In the lab, Cs2Mn3S4 (orthorhombic, Ibam) shows a density of 3.83 g/cm³ (single crystal, pycnometry). r2SCAN predicts that Cs2Mn3S4 in C222, No. 21 has a density of 3.91 g/cm³, an energy above competing phases of 14 meV/atom and a cohesive energy of 3.86 eV/atom.
r2SCAN predicts that SnRuS in Pmn21 has a density of 7.70 g/cm³, an energy above competing phases of 30 meV/atom, a cohesive energy of 4.57 eV/atom and a states at Fermi level of 0.08 per eV per atom.
r2SCAN predicts that MgNiIrGa in F-43m, No. 216 has a formation energy of -0.42 eV/atom.
HSE06 predicts that CsTaSe5 in P21 has a theoretical band gap of 1.15 eV.
As measured, ReP3 (phase not stated) has a density of 7.3 g/cm³ (pycnometer). r2SCAN predicts that ReP3 in Pnma, No. 62 has a density of 7.47 g/cm³, an energy above competing phases of 13 meV/atom and a cohesive energy of 4.84 eV/atom.
r2SCAN+U gives Cs2NiFeO4 in P-1 a largest atomic moment of 3.62 μB, a magnetisation of 0.00 T and a lead of parallel spins over the best other order of -4 meV per magnetic atom.
r2SCAN predicts that NaLiTe in Pnma, No. 62 has a formation energy of -1.18 eV/atom.
r2SCAN+rVV10 gives YBiTeI in R-3m, No. 166 a net magnetic moment of 0.00 μB/atom.
r2SCAN+U+rVV10 predicts that SrCaFe2O4 in I-42m has a largest atomic moment of 3.36 μB, a magnetisation of 0.00 T and a lead of parallel spins over the best other order of -113 meV per magnetic atom.
r2SCAN predicts that U2Nb in P6/mmm, No. 191 has a bulk modulus of 152 GPa.
r2SCAN+U gives Ba2CrRuO6 in R-3m, No. 166 a volume of 13.3 Å³/atom.
r2SCAN+rVV10 gives Li8PaO6 in R-3, No. 148 a theoretical least direct gap of 1.30 eV.
r2SCAN gives CuCo4FeS6 in C222 a largest atomic moment of 3.41 μB, a magnetisation of 0.00 T and a lead of parallel spins over the best other order of -225 meV per magnetic atom.
r2SCAN+D4 gives trimercury dinitride (Hg3N2) in R-3m, No. 166 a theoretical band gap of 2.05 eV.
r2SCAN+U predicts that NaSrTiRuO6 in P-1, No. 2 has a formation energy of -2.47 eV/atom.
r2SCAN+rVV10 predicts that La2GeI2 in P63/mmc, No. 194 has a theoretical band gap of 0.68 eV.
HSEsol predicts that K5Na3S4 in P-42m, No. 111 has a net magnetic moment of 0.00 μB/atom.
HSE06 gives RbCo2O4 in I-4, No. 82 a net magnetic moment of 0.14 μB/atom.
HSE06 gives NaCuVF6 in Pc a band gap by HSE06 of 2.14 eV.
PBE gives VCoB8 in P21212, No. 18 a theoretical band gap of 0.00 eV.
In the lab, CuAsSe (Pbcn) shows a density of 5.5 g/cm³ (single crystal, measured density). r2SCAN+rVV10 predicts that CuAsSe in Pnma has a density of 5.70 g/cm³, an energy above competing phases of -29 meV/atom and a cohesive energy of 3.46 eV/atom.
r2SCAN+rVV10 gives thallium hexachlorostannate (Tl2SnCl6) in Fm-3m, No. 225 a density of 5.11 g/cm³, an energy above competing phases of -81 meV/atom and a cohesive energy of 3.09 eV/atom.
As measured, Mn5O8 (C2/m) has an ordered moment of 2.4 μB (for Mn, 9 K, neutron powder diffraction). PBE+U predicts that Mn5O8 in R-3m, No. 166 has a largest atomic moment of 4.14 μB, a magnetisation of 1.52 T and a lead of parallel spins over the best other order of 6 meV per magnetic atom.
r2SCAN+U predicts that LiMn3O6 in Pnnm, No. 58 has a volume of 9.8 Å³/atom.
r2SCAN gives FeCoAs4 in P2/m, No. 10 (remark: the magnetic order is undecided) a largest atomic moment of 0.81 μB, a magnetisation of 0.00 T, a size of the spin polarisation at Fermi level of 17 % and a lead of parallel spins over the best other order of -4 meV per magnetic atom.
HSE06 gives MnZn2As2 in Pmmn a formation energy of -0.31 eV/atom.
PBE0 predicts that TlAlF6 in R-3, No. 148 has a theoretical least direct gap of 6.44 eV, a theoretical band gap with spin-orbit coupling of 6.31 eV, a density of 5.24 g/cm³ and an energy above competing phases of -3 meV/atom.
r2SCAN+rVV10 predicts that Pd2I2BrCl in P1, No. 1 has a volume of 27.9 Å³/atom.
vdW-DF-cx gives AsTeCl in P63mc, No. 186 an exfoliation energy of 24.4 meV/Å².
r2SCAN gives KMnCl2F2 in C2/m, No. 12 a density of 2.72 g/cm³, an energy above competing phases of 11 meV/atom and a cohesive energy of 3.74 eV/atom.
r2SCAN predicts that SrAs in P-62m, No. 189 has a bulk modulus of 43 GPa.
r2SCAN predicts that Ta2W5Ni2 in I4/mmm, No. 139 has a shear modulus of 125 GPa and a Young's modulus of 325 GPa.